Calculated properties

Task: estimate the PBE+U result for hexagonal Co$_{4}$SiO$_{7}$ [P6$_{3}$].
Answer: volume 10 Å³/atom

Task: estimate the PBE+D3(BJ) result for monoclinic SnO$_{2}$ [C2/c].
Answer: volume 15 Å³/atom
When SnO2 (P42/mnm) is measured, the volume is 11.91 Å³/atom (diffraction).

Task: estimate the revPBE+D3 result for AgBiS2 [R-3m].
Answer: volume 22 Å³/atom
In the lab, AgBiS2 (P-3m1) shows a volume of 22.79 Å³/atom (diffraction).

Q: What does rigid-ion Morse (force field) give for orthorhombic GeTi$_{2}$O$_{6}$ [C222]?
A: The volume is 18 Å³/atom.

Q: What does r2SCAN give for tetragonal Na$_{2}$Au [I4/mcm]?
A: The volume is 25 Å³/atom.
When it is measured, the volume is 25.31 Å³/atom (diffraction).

Task: estimate the PET-OMat-S (machine-learned potential) result for tetragonal Cu$_{2}$As [P4/nmm].
Answer: volume 14 Å³/atom
In experiments on Cu2As (P4/nmm), the volume is 14.21 Å³/atom (diffraction).

Q: What does PBE+D3(BJ) give for KSr2AsBr2 [P-6m2]?
A: The volume is 34 Å³/atom.

Task: estimate the r2SCAN result for Al3NPAs [P3m1] (+2% biaxial strain in the (0001) plane).
Answer: volume 18 Å³/atom

Q: What does PBE give for Ga6BSb7 [R3m]?
A: The volume is 28 Å³/atom.

Task: estimate the PET-OMAD-S (machine-learned potential) result for LiPF6 [R-3].
Answer: volume 11 Å³/atom

Q: What does GFN1-xTB (tight binding) give for Si5C3 [Pm] (-1% uniaxial strain along [100])?
A: The volume is 14 Å³/atom.

Task: estimate the PBEsol result for trigonal ordered AlAs$_{0.5}$Sb$_{0.5}$ [P3m1].
Answer: volume 26 Å³/atom